r²SCAN+SOC gives orthorhombic NbRh$_{5}$ (space group Cmmm, no. 65) ((001) biaxial strain, ε = +2.4%) an electronic DOS in a window of about ±0.2 eV centered on the Fermi energy of 0.828 states/eV per atom, an energy relative to the unstrained structure of 20.86 meV per atom and an avg. in-plane stress (+ = tension) of 9.159 GPa.
DFT (LDA) gives tetragonal copper(II) oxide (space group P4$_{2}$/mmc, no. 131) an electronic DOS in a window of about ±0.2 eV centered on the Fermi energy of 0.548 states/eV per atom and an average band velocity magnitude at E$_{F}$ of 3.046 10⁵ m/s.
DFT (LDA) gives Pt5NiSi3 (space group Amm2) an electronic DOS in a window of about ±0.2 eV centered on the Fermi energy of 0.225 states/eV per atom.
DFT-HSE06 predicts that Mo3Ag (space group P2/m) has an electronic DOS in a window of about ±0.2 eV centered on the Fermi energy of 0.463 states/eV per atom, an average band velocity magnitude at E$_{F}$ of 5.135 10⁵ m/s, a Hill shear modulus of 74.51 GPa, a VRH-averaged elastic modulus E of 198.4 GPa, a Poisson's ratio (Voigt–Reuss–Hill average) of 0.332 and a longitudinal sound velocity v$_{l}$ (polycrystalline) of 5.351 km s⁻¹.
DFT-r2SCAN gives orthorhombic ScRhPtAu (space group Pmmm, no. 47) an electronic DOS in a window of about ±0.2 eV centered on the Fermi energy of 0.747 states/eV per atom and an average band velocity magnitude at E$_{F}$ of 3.506 10⁵ m/s.
WC predicts that hexagonal Ti$_{2}$RuNiAl$_{2}$ (space group P$\bar{6}$m2, no. 187) has an electronic DOS in a window of about ±0.2 eV centered on the Fermi energy of 0.772 states/eV per atom.
DFT-PBEsol gives Fe3Ge (space group Pm-3m) an electronic DOS in a window of about ±0.2 eV centered on the Fermi energy of 0.764 states/eV per atom, an average band velocity magnitude at E$_{F}$ of 2.415 10⁵ m/s, a spin polarisation near the Fermi level of -64.02 % and a largest on-site spin moment of 2.140 μ_B. As measured, Fe3Ge (Pm-3m) has an ordered moment of 2.2 μB (for Fe, magnetization and Mossbauer spectroscopy).
SCAN+rVV10 predicts that Ti4GaSnN2 (space group P-6m2) (on the lattice of Zr4GaSnN2) has an electronic DOS in a window of about ±0.2 eV centered on the Fermi energy of 0.690 states/eV per atom.